double perovskite Ba2ScTaO6 [Fm-3m] was studied in DFT (PBEsol), where its calculated minimum direct band gap equals 3.076 eV. Experiment gives Ba2ScTaO6 (Fm-3m) a band gap of 4.66 eV (powder, diffuse reflectance). Within HSE03, Mg4SnSiO8 [P3m1] (+2% uniaxial strain along [1-100]) is found to have a calculated minimum direct band gap of 4.487 eV.